## Hf₃SiO₈ [C2/m, No. 12], biaxial ε∥ = +1%, (010) plane
MACE-MPA-0 (machine-learned potential) results
mean atomic volume: 12 Å³/atom

## InGaAs₂ [P3m1, No. 156]
PBEsol+D3(BJ) results
mean atomic volume: 25 Å³/atom

## SnGe₂SiO₈ [Pmmn, No. 59]
rigid-ion Morse (force field) results
mean atomic volume: 10 Å³/atom

## TaMoRu2Co2 [Imm2]
PET-OMat-S (machine-learned potential) results
mean atomic volume: 14 Å³/atom

## Al₃Ni₂ [R3̄m, No. 166], uniaxial strain ε = +1% along [0001]
EAM (force field) results
mean atomic volume: 14 Å³/atom

## pyrite-type palladium diantimonide
PBE results
mean atomic volume: 24 Å³/atom
measured: volume 22.45 Å³/atom (diffraction)

## BaPbZnO₃ [Imm2, No. 44], at p = 2.5 GPa
PBEsol results
mean atomic volume: 16 Å³/atom

## Cd₃B₂Ge₃C₂ [P6̄m2, No. 187], at p = 1.5 GPa
r²SCAN results
mean atomic volume: 15 Å³/atom